Calculations on Fe5Co4Ni (space group P4/m) (+4.5% shear strain between [100] and [001]) with optPBE-vdW yield a magnetic moment per atom of 2.08 Bohr magnetons per atom. Experimentally, unstrained Fe5Co4Ni (alloy, Im-3m) has a saturation moment per atom of 2.126 μB (300 K, VSM saturation at room temperature).

With r2SCAN, we obtain for rhombohedral Cl<sub>6</sub>FeMg (space group R-3, rhombohedral) (opposite spins on successive (10-11) layers) a magnetic moment per atom of 0.00 Bohr magnetons per atom.

Calculations on Gd2Ni2In (space group P4/mbm) with HSE06 yield a magnetic moment per atom of 2.87 Bohr magnetons per atom.

With PBEsol, we obtain for Fe7Pt2Co5 (space group P4/mmm) (at 6 GPa) a magnetic moment per atom of 1.99 Bohr magnetons per atom.

With DD-PBE0, we obtain for M-GdNbO<sub>4</sub> (under biaxial strain of +3% in the (001) plane) a magnetic moment per atom of 1.17 Bohr magnetons per atom.

With LDA, we obtain for tetragonal BrCe<sub>2</sub>ClSe<sub>2</sub> (space group P-4m2, tetragonal) (uniaxial [001] strain of +2%) a magnetic moment per atom of 0.32 Bohr magnetons per atom.

With r²SCAN+SOC, we obtain for tetragonal Cr<sub>4</sub>Fe (space group I4/m, tetragonal) a magnetic moment per atom of 0.48 Bohr magnetons per atom.

Calculations on Chevrel-phase Mo<sub>6</sub>NpSe<sub>8</sub> with r2SCAN yield a magnetic moment per atom of 0.23 Bohr magnetons per atom.

Calculations on tetragonal AsTeU (space group P4/nmm, tetragonal) with r2SCAN yield a magnetic moment per atom of 0.85 Bohr magnetons per atom. In the lab, AsTeU (I4/mmm) shows a saturation moment per atom of 0.43 μB (magnetization).

With HSE06, we obtain for tetragonal CoFO (space group P4<sub>1</sub>2<sub>1</sub>2, tetragonal) (keeping the TiOF lattice) a magnetic moment per atom of 1.33 Bohr magnetons per atom.

Calculations on orthorhombic Al<sub>2</sub>Co<sub>3</sub>Pt<sub>3</sub> (space group Pmmm, orthorhombic) with PBEsol yield a magnetic moment per atom of 0.58 Bohr magnetons per atom.

Calculations on HfVSe2Te2 (space group P3m1) (at 1.5 GPa) with r²SCAN+rVV10 yield a magnetic moment per atom of 0.21 Bohr magnetons per atom.

With r2SCAN, we obtain for hexagonal GeNi<sub>6</sub>Pt (space group P-6m2, hexagonal) (ferromagnetic order) a magnetic moment per atom of 0.43 Bohr magnetons per atom.

With LDA (VWN), we obtain for TbPtBi (space group F-43m) (on the lattice of TbPtSb) a magnetic moment per atom of 1.99 Bohr magnetons per atom.

With PBEsol, we obtain for rhombohedral FeLaO<sub>3</sub> (space group R-3c, rhombohedral) (90° spiral magnetic order) a magnetic moment per atom of 0.00 Bohr magnetons per atom. Experimentally, FeLaO3 (orthorhombic perovskite, Pnma) has a saturation moment per atom of 0.0088 μB (single crystal, in a saturating field, weak ferromagnetic moment of canted antiferromagnet, bulk).

Calculations on tetragonal Co<sub>2</sub>GaMn (space group P4/mmm, tetragonal) (initial symmetry P4/mmm, configuration 1) with PBEsol yield a magnetic moment per atom of 1.06 Bohr magnetons per atom. In the lab, Co2GaMn (L21 full Heusler (Cu2MnAl type), Fm-3m) shows a saturation moment per atom of 1.012 μB (magnetometry).